First-principles data

HSE06 gives RhNi3Ta2 (space group R-3m, no. 166) (remark: without LO-TO splitting) a highest zone-center phonon frequency of 399 cm-1.
r2SCAN gives Ag3SeF (space group R3, no. 146) (remark: without LO-TO splitting) a highest zone-center phonon frequency of 282 cm-1.
PBEsol gives CuIrCaSi2 (space group I-4m2, no. 119) (remark: without LO-TO splitting) a highest zone-center phonon frequency of 415 cm-1.
PBEsol gives zinc-blende gallium antimonide (+4.5% shear strain between [110] and [001]) (remark: without LO-TO splitting) a highest zone-center phonon frequency of 221 cm-1. Experimentally, GaSb (F-43m) has a highest zone-centre phonon of 226 cm⁻¹ (by Raman scattering, on a bulk sample).
PBEsol predicts that Ir6RuHf (space group P4/mmm, no. 123) (remark: without LO-TO splitting) has a highest zone-center phonon frequency of 202 cm-1.
SevenNet-l3i5 (machine-learned potential) gives ZrAlGa2 (space group P4/mmm) (remark: without LO-TO splitting) a highest zone-center phonon frequency of 236 cm-1.
PET-OMat-S (machine-learned potential) predicts that LuNaSe2 (space group R-3m, no. 166) (remark: without LO-TO splitting) has a highest zone-center phonon frequency of 183 cm-1.
PBEsol gives BiCu2LaO2Se2 (space group P4mm, no. 99) (+1.5% biaxial strain in the (100) plane) (remark: without LO-TO splitting) a highest zone-center phonon frequency of 418 cm-1.